[r²SCAN] DyFe2Al10 [Cmcm] (remark: 4f levels left out): theoretical bandgap energy = 0.0 eV
[r²SCAN+rVV10] ZrSeS [P3m1]: theoretical bandgap energy = 0.9 eV; vs measured: ZrSeS (alloy, P-3m1): band gap 1.32 eV (optical absorption)